Computed values

r²SCAN run on Cd7Si [P4/mmm], +1% uniaxial strain along [001] finished: volume = 21.3 Å³/atom
r²SCAN run on CoLiF₄ [P2₁/c], -1% uniaxial strain along [100] (remark: not the ground state; without LO-TO splitting) finished: highest zone-center phonon = 597 cm-1
PET-OMat-S (machine-learned potential) run on GeSi₃C₃Sn [Pm], +0.75% uniaxial strain along [001] finished: energy relative to the unstrained cell = 0.695 meV/atom, uniaxial stress, positive in tension = 2.054 GPa
GGA-PBEsol run on Cu2FeTiSe4 [I-42m] finished: formation energy = -0.37 eV/atom
GGA-PBE run on Ga₄Ni₄Sr₃ [I4̄3m] finished: formation energy = -0.41 eV/atom
PET-OMat-S (machine-learned potential) run on CuIrSbAs [P3m1] finished: formation energy = -0.07 eV/atom
GGA-PBE run on TiZrBa₂O₆ [Pmm2], on the lattice of Pb2ZrTiO6 finished: mean distance to the nearest neighbour = 2.173 Å, mean distance from the Ba site to its first shell of neighbours = 2.868 Å
r2SCAN+rVV10 run on MoSnSe₃Te [P3m1] finished: volume = 25.1 Å³/atom
r²SCAN run on AlIn₃P₂N₂ [Imm2] finished: energy relative to the Amm2 order = -10.86 meV/atom
GGA-PBE run on Hf2TaS2Se4, sheet, +1.5% biaxial strain in its plane finished: density of states within about 0.2 eV of the Fermi level = 0.329 states/eV per atom
GGA-PBEsol run on SnZrSrBaO₆ [F4̄3m] finished: volume = 14.0 Å³/atom
r²SCAN run on La3Ru8B6 [Fmmm], +3.6% shear strain between [100] and [001] finished: density of states within about 0.4 eV of the Fermi level = 0.635 states/eV per atom, energy relative to the unstrained cell = 3.867 meV/atom, shear stress = 2.737 GPa
PET-OMAD-S (machine-learned potential) run on AlGa₂As₃ [Cm] finished: bulk modulus = 65 GPa
PET-MAD-S 1.6+D3(BJ) (machine-learned potential) run on BiSb3Se2Te4, sheet, +1% biaxial strain in its plane finished: energy relative to the unstrained cell = 1.289 meV/atom, mean in-plane stress, positive in tension = 0.674 N/m
rev-vdW-DF2 run on Ti₂CSe₂ [I4/mmm] finished: density of states within about 0.2 eV of the Fermi level = 0.567 states/eV per atom
GGA-PBE run on zinc silicon nitride [P3m1], +2% biaxial strain in the (11-20) plane finished: strain normal to the (11-20) plane = -1.107 %
GGA-PBEsol run on NiZnO₂ [R3̄m] finished: formation energy = -0.99 eV/atom
GW (G0W0@PBE) run on InGaN2 [P3m1] finished: computed band gap = 0.54 eV [measured: In0.5Ga0.5N (alloy, wurtzite, P63mc): band gap 1.75 eV (film, 295 K, optical absorption)]
GGA-PBEsol run on Sn₃SiGe₄ [Cm], +0.5% biaxial strain in the (001) plane finished: energy relative to the unstrained cell = 0.382 meV/atom, mean in-plane stress, positive in tension = 0.481 GPa
Stillinger-Weber (force field) run on CdZn₃S₂SeTe [Cm] finished: volume = 23.9 Å³/atom
MACE-MPA-0 (machine-learned potential) run on CoMnOsSi [F4̄3m] finished: volume = 12.2 Å³/atom
GGA-PBEsol run on GaIn₃P₄ [P4̄3m] finished: volume = 24.0 Å³/atom
r²SCAN run on Al₄TiCo₂ [Cm], -1.5% uniaxial strain along [001] finished: longest distance from Co to its first shell of neighbours = 3.136 Å, mean transverse strain = 0.516 %
r²SCAN run on titanium dibromide, 2D sheet, +2.4% uniaxial strain along a shortest lattice vector, other dimensions held finished: energy relative to the unstrained cell = 3.843 meV/atom, uniaxial stress, positive in tension = 1.542 N/m
LDA run on B2 SiCo (remark: without LO-TO splitting) finished: highest zone-center phonon = 282 cm-1 [measured: SiCo (P213): highest zone-centre phonon 420 cm⁻¹ (single crystal, infrared reflectivity)]
GGA-PBE run on RhIr [P3̄m1], on the lattice of IrPt finished: computed band gap = 0.00 eV
PBE+D3(BJ) run on rocksalt cadmium sulphide finished: energy relative to the zinc blende structure = 53.13 meV/atom
GGA-PBE run on HfWTe8 [P422], -2.25% biaxial strain in the (001) plane, other dimensions held (remark: doubtful) finished: energy relative to the unstrained cell = 9.541 meV/atom
r²SCAN run on orthorhombic nickel germanide [Pnma], +2% biaxial strain in the (001) plane finished: density of states within about 0.2 eV of the Fermi level = 0.261 states/eV per atom
GGA-PBEsol run on CuLi₂AgS₂ [P6̄m2], at 4 GPa finished: change in volume = -7.518 %
PBE+D3(BJ) run on AlN [F-43m] finished: volume = 10.4 Å³/atom [measured: AlN (P63mc): volume 10.43 Å³/atom (diffraction)]
r²SCAN run on gallium phosphide [R3̄m] finished: volume = 20.4 Å³/atom [measured: GaP (F-43m): volume 20.24 Å³/atom (diffraction)]